compound; space group; case; expt.; theory; remark; result
vanadium palladium sulfide VPdS2; R-3m; -; -; r²SCAN; -; "phonon-limited basal-plane resistivity at 300 K 23.53 uOhm cm; c-axis resistivity due to electron-phonon scattering at 300 K 105.6 uOhm cm; EPC constant λ 0.249; electron mean free path (EMFP) at 300 K 8.551 nm"
intermetallic CdAg6Al; P-6m2; -; -; r²SCAN; -; "phonon-limited basal-plane resistivity at 300 K 7.368 uOhm cm; c-axis resistivity due to electron-phonon scattering at 300 K 4.987 uOhm cm; EPC constant λ 0.304; electron mean free path (EMFP) at 300 K 18.81 nm"
intermetallic Sc2HfGa5; I4mm; -; -; r²SCAN; -; "phonon-limited basal-plane resistivity at 300 K 39.15 uOhm cm; c-axis resistivity due to electron-phonon scattering at 300 K 55.70 uOhm cm; EPC constant λ 0.393; electron mean free path (EMFP) at 300 K 5.143 nm"
titanium aluminum carbide TiAlC2; P-6m2; -; -; r²SCAN; -; "phonon-limited basal-plane resistivity at 300 K 84.73 uOhm cm; c-axis resistivity due to electron-phonon scattering at 300 K 25.17 uOhm cm; EPC constant λ 1.055; electron mean free path (EMFP) at 300 K 2.100 nm"
Sr2NiCuP2; P-6m2; -; -; r²SCAN; -; "phonon-limited basal-plane resistivity at 300 K 14.85 uOhm cm; EPC constant λ 0.218; electron mean free path (EMFP) at 300 K 10.61 nm"
titanium copper gallium nitride Ti4CuGaN2; P-6m2; -; -; r²SCAN; -; "phonon-limited basal-plane resistivity at 300 K 42.77 uOhm cm; c-axis resistivity due to electron-phonon scattering at 300 K 86.39 uOhm cm; EPC constant λ 0.608; electron mean free path (EMFP) at 300 K 3.691 nm"
yttrium niobium boride YNb2B6; P6/mmm; -; -; r²SCAN; -; "phonon-limited basal-plane resistivity at 300 K 10.48 uOhm cm; c-axis resistivity due to electron-phonon scattering at 300 K 13.62 uOhm cm; EPC constant λ 0.409; electron mean free path (EMFP) at 300 K 10.66 nm"
Ti4CN3; R-3m; -; -; GGA-PBEsol; -; "phonon-limited basal-plane resistivity at 300 K 14.91 uOhm cm; c-axis resistivity due to electron-phonon scattering at 300 K 17.47 uOhm cm; EPC constant λ 0.543; electron mean free path (EMFP) at 300 K 5.532 nm"
MAX-phase Ti2AlN; -; -; resistivity = 35.002 μΩ cm (MAX phase, polycrystal, conductivity of a pellet), resistivity = 39 μΩ cm (295 K); GGA-PBEsol; -; "phonon-limited basal-plane resistivity at 300 K 16.36 uOhm cm; c-axis resistivity due to electron-phonon scattering at 300 K 22.25 uOhm cm; EPC constant λ 0.264; electron mean free path (EMFP) at 300 K 8.591 nm"
Mo4SnGeC2; P-6m2; cell parameters taken from Mo4AlGeC2; -; r²SCAN; -; "phonon-limited basal-plane resistivity at 300 K 32.76 uOhm cm; c-axis resistivity due to electron-phonon scattering at 300 K 146.4 uOhm cm; EPC constant λ 0.849; electron mean free path (EMFP) at 300 K 2.717 nm"
intermetallic Ir2RhPt; I-4m2; -; -; r²SCAN; -; "phonon-limited basal-plane resistivity at 300 K 7.269 uOhm cm; c-axis resistivity due to electron-phonon scattering at 300 K 12.17 uOhm cm; EPC constant λ 0.399; electron mean free path (EMFP) at 300 K 6.727 nm"
intermetallic MoRhPt; I4mm; -; -; r²SCAN; doubtful; "phonon-limited basal-plane resistivity at 300 K 8.778 uOhm cm; c-axis resistivity due to electron-phonon scattering at 300 K 27.28 uOhm cm; EPC constant λ 0.467; electron mean free path (EMFP) at 300 K 7.503 nm"